Simulation summary

* Mo3 N1 Sc1 (Pm-3m), under 1.5 GPa: SCAN density of states N(E) averaged over approximately EF ± 0.2 eV 0.854 states/eV per atom
* PbV2O6 (C2/m): r²SCAN+rVV10 theoretical Eg^dir 2.291 eV; vs measured: PbV2O6 (Pnma): band gap 2.6 eV
* Ca1 H1 Mg1 N1 (I41md), biaxially strained by +0.75% in the (100) plane: PBE+D3(BJ) V/N 13.1 Å3/atom
* MgHgSe2 (P-4m2): PBEsol formation energy per atom -0.69 eV per atom
* Cu4 Fe3 In1 (Pmmm), using the Fe3Rh4In cell parameters: PBEsol magnetic moment per atom 1.07 Bohr magnetons per atom
* Fe4 Hf1 Y1 (F-43m): PBEsol density of states N(E) averaged over approximately EF ± 0.2 eV 0.711 states/eV per atom, spin polarization near the Fermi level 15.52 %, highest spin moment of any atom 1.801 Bohr magnetons
* B2 TiRh (Pm-3m): r²SCAN theoretical bandgap energy 0.00 eV; vs measured: TiRh (phase not stated): band gap 0 eV (a metal, no gap)
* Ba1 Co1 F4 (Cmc21), biaxially strained by +1% in the (001) plane, cell otherwise fixed: PBEsol magnetic moment per atom 0.50 Bohr magnetons per atom
* Al1 In2 N6 Sc3 (C2/m), biaxially strained by +3% in the (001) plane: PBE V/N 12.1 Å3/atom
* Nb1 Se2, 2D sheet, isotropic in-plane strain of +1%: PET-MAD-S 1.6 (machine-learned potential) strain energy 2.065 meV per atom, mean in-plane 2D stress (positive = tensile) 0.926 N/m
* PdNi9Al2 (P4/mmm), -3% biaxial strain in the (001) plane, other dimensions held: WC (remark: doubtful) magnetic moment per atom 0.20 Bohr magnetons per atom
* Al2 In3 N6 Sc1 (P31m), using the Ga3ScAl2N6 cell parameters: LAK theoretical bandgap energy 2.60 eV
* Cu1 In2 Sn1 (P4/mmm): PBE cell length a 3.230 angstrom, cell parameter along the c axis 8.559 angstrom, density 7.657 g/cm³, average nearest-neighbor distance 2.954 angstrom
* Al2 As1 Ga1 Sb2 (Imm2), under 4.5 GPa: r²SCAN (remark: without LO-TO splitting) top zone-centre optical mode 383 1/cm
* In2 La1 Ni1 (Cmmm), [001], [100] shear strain component = +1.5%: LDA theoretical bandgap energy 0.00 eV
* CsRbTeI6 (F-43m), +4.5% uniaxial strain along [001]: LDA strain energy 3.887 meV per atom, uniaxial stress (+ tensile, − compressive) 0.704 GPa